{"compound": "Cl2Eu2Te", "space_group": "P-3m1", "method": "PBE", "net magnetization [Bohr magnetons per atom]": 2.8}
{"compound": "antimony sulfide iodide (SbSI)", "space_group": "Pnma", "experiment": "band gap = 1.89 eV (paraelectric orthorhombic Pnma, single crystal, 300 K, optical absorption spectroscopy)", "method": "HSE06", "computed band gap [eV]": 2.3}
{"compound": "Br2ClCs3", "space_group": "Immm", "method": "PBE", "ρ_calc [g/cc]": 3.40, "ΔE vs. competing phases [meV/atom]": 3, "E_coh per atom [eV per atom]": 2.93}
{"compound": "Ge3Hf3Zr2", "space_group": "P63/mcm", "method": "r2SCAN", "ρ_calc [g/cc]": 10.06, "ΔE vs. competing phases [meV/atom]": 22, "E_coh per atom [eV per atom]": 6.04, "density of states at the Fermi level [per eV per atom]": 0.41}
{"compound": "ZnPtO3", "space_group": "R-3", "method": "vdW-DF-cx", "formation energy from the elements [eV per atom]": -0.9}
{"compound": "CdMnV2O6", "space_group": "C2/m", "method": "r2SCAN+U", "maximum atomic magnetic moment μ_max [μB]": 4.02, "μ0M [T]": 0.53, "energy by which FM order is favored over the best competing order [meV per magnetic atom]": 3}
{"compound": "rubidium hexachloroplumbate(IV) (Rb2PbCl6)", "space_group": "Fm-3m", "method": "r2SCAN", "ρ_calc [g/cc]": 3.60, "ΔE vs. competing phases [meV/atom]": -48, "E_coh per atom [eV per atom]": 2.91}
{"compound": "Ta2Os3Be", "space_group": "P63/mmc", "method": "r2SCAN", "cell volume per atom [Å3/atom]": 15}
{"compound": "CuK2NbS4", "space_group": "Fddd", "method": "r2SCAN+rVV10", "ρ_calc [g/cc]": 2.95, "ΔE vs. competing phases [meV/atom]": 7, "E_coh per atom [eV per atom]": 4.35}
{"compound": "Fe4Ge2Lu", "space_group": "Pnnm", "method": "r2SCAN", "ρ_calc [g/cc]": 8.82, "ΔE vs. competing phases [meV/atom]": 22, "E_coh per atom [eV per atom]": 4.67, "density of states at the Fermi level [per eV per atom]": 0.45}
{"compound": "AcCsF4", "space_group": "R-3m", "method": "vdW-DF3-opt2", "computed band gap [eV]": 5.8}
{"compound": "FeH2MnO4", "space_group": "Fdd2", "method": "r2SCAN", "maximum atomic magnetic moment μ_max [μB]": 3.78, "μ0M [T]": 0.00}
{"compound": "AgCoP2Se6", "space_group": "P2/c", "method": "r2SCAN+rVV10", "net magnetization [Bohr magnetons per atom]": 0.0}
{"compound": "potassium hexafluoroarsenate(V) (KAsF6)", "space_group": "R-3m", "method": "r2SCAN0", "computed smallest direct gap [eV]": 9.75, "ρ_calc [g/cc]": 3.41, "ΔE vs. competing phases [meV/atom]": -261}
{"compound": "MnNaSe2", "space_group": "C2/m", "method": "r2SCAN", "maximum atomic magnetic moment μ_max [μB]": 3.81, "μ0M [T]": 0.00, "energy by which FM order is favored over the best competing order [meV per magnetic atom]": -17}
{"compound": "SrLaTiMoO6", "space_group": "Pc", "method": "r2SCAN", "cell volume per atom [Å3/atom]": 13}
{"compound": "potassium manganese trichloride (KMnCl3)", "space_group": "Pnma", "method": "r2SCAN+U", "largest altermagnetic splitting between spin-up and spin-down bands [eV]": 0.06, "mean altermagnetic band splitting [eV]": 0.006, "energy by which the lowest altermagnetic ordering is favored over its best non-AM competitor [meV per magnetic atom]": 4.5}
{"compound": "Cl6NiRb2", "space_group": "Fm-3m", "method": "PBE", "formation energy from the elements [eV per atom]": -1.2}
{"compound": "GdHg2", "space_group": "P6/mmm", "method": "r2SCAN+rVV10", "cell volume per atom [Å3/atom]": 24}
{"compound": "LiCaAlF6", "space_group": "P-31c", "method": "HSE06", "net magnetization [Bohr magnetons per atom]": 0.0}
{"compound": "sodium aluminium hydride (NaAlH4)", "space_group": "P3121", "experiment": "NaAlH4 (I41/a): formation enthalpy = -27 kcal/mol (298 K, crystalline)", "method": "PBE", "formation energy from the elements [eV per atom]": -0.1}
{"compound": "K2O5V2", "space_group": "Cc", "method": "r2SCAN+U", "ρ_calc [g/cc]": 3.03, "ΔE vs. competing phases [meV/atom]": 83}
{"compound": "Cu2O2Tl", "space_group": "Imma", "experiment": "volume = 14.99 Å³/atom (diffraction)", "method": "HSE06+D3", "cell volume per atom [Å3/atom]": 14}
{"compound": "K4PRb2Sb", "space_group": "R-3m", "method": "r2SCAN+rVV10", "net magnetization [Bohr magnetons per atom]": 0.0}